{"formula": "sulvanite-type copper vanadium telluride", "xc": "DFT (LDA)", "mean atomic volume [Å3/atom]": 23}
{"formula": "La3Sn", "sg": "Pm-3m", "xc": "DFT (LDA)", "mean atomic volume [Å3/atom]": 30, "experiment": "volume = 33.65 Å³/atom (diffraction)"}
{"formula": "AlCu₂Pt₂", "sg": "I4/mmm, #139", "xc": "hybrid DFT (HSE06)", "mean atomic volume [Å3/atom]": 13}
{"formula": "MgNi", "sg": "R-3m, #166", "xc": "optB86b-vdW", "mean atomic volume [Å3/atom]": 14}
{"formula": "ordered Sn₀.₂₅Si₀.₂₅Ge₀.₅", "sg": "P-4m2, #115", "case": "ε_biax = -0.75% in the (001) plane", "xc": "DFT-PBEsol", "mean atomic volume [Å3/atom]": 24}
{"formula": "orthorhombic gadolinium scandate", "case": "+3% uniaxial strain parallel to [100]", "xc": "rigid-ion Morse (force field)", "mean atomic volume [Å3/atom]": 13, "experiment": "unstrained GdScO3 (Pnma): volume = 12.47 Å³/atom (diffraction)"}
{"formula": "ordered Hf₀.₇₅Zr₀.₂₅Se₁.₅Te₀.₅", "sg": "P2/m, #10", "xc": "r²SCAN+D3(BJ)", "mean atomic volume [Å3/atom]": 27}
{"formula": "2H-BaNiO3", "sg": "P63/mmc", "case": "+0.75% biaxial strain in the (10-10) plane", "xc": "r²SCAN+rVV10", "mean atomic volume [Å3/atom]": 13, "experiment": "unstrained BaNiO3 (P63/mmc): volume = 13.20 Å³/atom (diffraction)"}
{"formula": "Te₄V", "sg": "P4/mcc, #124", "xc": "PET-MAD-S 1.6 (machine-learned potential)", "mean atomic volume [Å3/atom]": 29}
{"formula": "Mg5S3Se2", "sg": "Cm", "case": "-2.4% biaxial strain in the (001) plane", "xc": "DFT (LDA)", "mean atomic volume [Å3/atom]": 23}
{"formula": "Mg₄NiRh₃", "sg": "R-3m, #166", "xc": "DFT-PBEsol", "mean atomic volume [Å3/atom]": 14}
{"formula": "Gd2S3-type scandium(III) oxide", "sg": "Pnma, #62", "xc": "SevenNet-l3i5 (machine-learned potential)", "mean atomic volume [Å3/atom]": 11, "experiment": "Sc2O3 (Ia-3): volume = 11.80 Å³/atom (diffraction)"}
{"formula": "AlIn₂Ir₃", "sg": "P4/mmm, #123", "case": "ε_biax = +1.2% in the (001) plane", "xc": "PET-OMat-S (machine-learned potential)", "mean atomic volume [Å3/atom]": 16}
{"formula": "Ag2HgSiTe4", "sg": "Pmn21", "xc": "r²SCANh+SOC", "mean atomic volume [Å3/atom]": 31}
{"formula": "NbIrCo2", "sg": "P4/mmm", "case": "+0.8% biaxial strain in the (110) plane", "xc": "hybrid DFT (HSE06)", "mean atomic volume [Å3/atom]": 13}
{"formula": "Pt₂ScY", "sg": "Amm2, #38", "xc": "DFT-PBEsol", "mean atomic volume [Å3/atom]": 20}